Calculated properties

NaLiCl2 (space group P4/mmm) by PET-OMat-S (machine-learned potential) (remark: without LO-TO splitting) -> highest-frequency Γ mode without LO–TO splitting 227 cm⁻¹
SbGaP2 (space group P-4m2) by PBE -> calculated VBM–CBM gap 0.00 eV
WCoPtNi (space group Pmmm) by PET-OMat-S (machine-learned potential) -> atomic volume 13.1 Å³ per atom
Pb4SSe3 (space group Imm2) by LDA -> atomic volume 32.8 Å³ per atom
HgZnS2 (space group P4/mmm) by PET-OMAD-S (machine-learned potential) -> lowest optical-branch frequency at the BZ center (negative for an imaginary mode) -65.16 cm⁻¹
AuCoAs2 (space group P-3m1), -1.5% (10-10) biaxial strain by PBE -> atomic volume 16.9 Å³ per atom
MgZnS2 (space group Cm), -1.2% (001) biaxial strain by PBE -> atomic volume 21.3 Å³ per atom
TiNi3 (space group Pm-3m), on the lattice of TiPt3 by PET-OMat-S (machine-learned potential) -> B_0 42 GPa
tantalum pentoxide (space group Pmmn) by PW91 -> calculated VBM–CBM gap 2.29 eV; vs lab value: Ta2O5 (phase not stated): band gap = 3.9 eV
SnSi4 (space group C2/m) by PBEsol -> crystal density 3.415 g cm⁻³, avg. NN distance r_NN 2.388 Å, lattice parameter along the a axis 13.16 Å, length of lattice vector b 3.991 Å, lattice parameter c 9.797 Å, angle β between the conventional lattice vectors a and c 119.2 degrees
PbCd2SSe2 (space group P-3m1) by WC (remark: without LO-TO splitting) -> highest-frequency Γ mode without LO–TO splitting 219 cm⁻¹
gallium oxide (space group R-3) by PBEsol -> formation energy -1.89 eV/atom; vs lab value: Ga2O3 (β, monoclinic, C2/m): formation enthalpy = -1089.1 kJ/mol
tricalcium tungstate (space group R-3), +2% biaxial (0001) strain at constant perpendicular cell length by r²SCAN (remark: doubtful) -> strain energy 8.697 meV atom⁻¹
TlBi (space group Pm-3m), under 1 GPa pressure by RPBE -> mean density of states in a window of roughly ±0.2 eV centred on E_F 0.536 states/eV per atom, ⟨v_F⟩ 11.86 10⁵ m/s
Sr2ScRuO6 (space group R-3) by PBE -> calculated VBM–CBM gap 0.00 eV
chalcopyrite magnesium silicon nitride by PBEsol -> calculated VBM–CBM gap 3.38 eV; vs lab value: MgSiN2 (wurtzite-type superstructure, orthorhombic, Pna21): band gap = 5.6 eV (powder, X-ray absorption and emission spectroscopy)
Li4H4SeSO10 (space group P1), +1% uniaxial deformation along [100] by PET-MAD-S 1.6 (machine-learned potential) -> atomic volume 10.7 Å³ per atom
TaWS2Te2 (space group Cm), +1% uniaxial strain along [010] by r2SCAN+D3(BJ) -> mean density of states in a window of roughly ±0.2 eV centred on E_F 0.549 states/eV per atom, strain energy 1.008 meV atom⁻¹, uniaxial stress σ (positive in tension) 1.594 GPa
Cd2SnCuO4 (space group Pmm2) by PBE -> maximum atom-resolved spin moment 0.528 Bohr magnetons
Bi2SeTe2, isolated sheet by PBEsol -> lowest optical-branch frequency at the BZ center (negative for an imaginary mode) 37.76 cm⁻¹
Ca2SeTe (space group R-3m), -3% biaxial strain in the (10-10) plane, other dimensions held by PBE -> strain energy 18.44 meV atom⁻¹, avg. in-plane stress (+ = tension) -3.509 GPa
TiWCu2 (space group P4/mmm) by WC -> mean density of states in a window of roughly ±0.2 eV centred on E_F 1.032 states/eV per atom, ⟨v_F⟩ 3.350 10⁵ m/s
AgCuAl3 (space group Cm), +0.8% uniaxial deformation along [100] by PET-OMAD-S (machine-learned potential) -> atomic volume 15.0 Å³ per atom
SnGe (space group F-43m), under 3 GPa pressure by r²SCAN -> atomic volume 27.4 Å³ per atom
MgLa2BiO6 (space group R-3) by revPBE+D3(BJ) -> atomic volume 14.4 Å³ per atom
PbBi (space group Pm-3m) by PBE -> mean density of states in a window of roughly ±0.2 eV centred on E_F 0.620 states/eV per atom, ⟨v_F⟩ 11.09 10⁵ m/s
HfZr3S8 (space group P-43m) by SevenNet-0+D3(BJ) (machine-learned potential) -> lowest optical-branch frequency at the BZ center (negative for an imaginary mode) 74.55 cm⁻¹
Zr2W3Ti3Si8 (space group Pmm2), +0.5% uniaxial deformation along [001] by PBE -> lattice parameter along the a axis 3.131 Å, length of lattice vector b 8.061 Å, lattice parameter c 10.04 Å, crystal density 7.221 g cm⁻³, avg. NN distance r_NN 2.624 Å, shortest Si nearest-neighbour distance 2.595 Å
cadmium iodide, isolated sheet, +2% equibiaxial in-plane strain by r²SCAN -> harmonic average of the effective mass of holes over crystal directions 0.668 mₑ, strain energy 4.518 meV atom⁻¹, average in-plane stress σ_2D (+ tensile, − compressive) 0.682 N/m
monoclinic dicopper tin trisulfide by PBEsol (remark: doubtful: it includes the strain energy of another functional's geometry) -> formation energy -0.37 eV/atom; vs lab value: formation enthalpy = -263.8 kJ/mol, or -0.4557 eV/atom (powder, measured enthalpy of 2CuS + SnS reaction)
KLi3H8N4 (space group I-4), constrained to the AgLi3H8N4 lattice by HSE06@PBE -> calculated lowest direct band-gap energy E_dir 4.442 eV
epsilon-Cu3Sn (space group Pmmn) by PBEsol -> longest center-to-vertex distance in the Sn coordination polyhedron 2.752 Å